Calculated properties

GGA-PBEsol run on cubic Co2GaHf [#225], uniaxial strain ε = -3% along [111] finished: net spin moment = 0.2 μB per atom; vs experiment: unstrained Co2GaHf (Fm-3m): saturation moment per atom 0.15 μB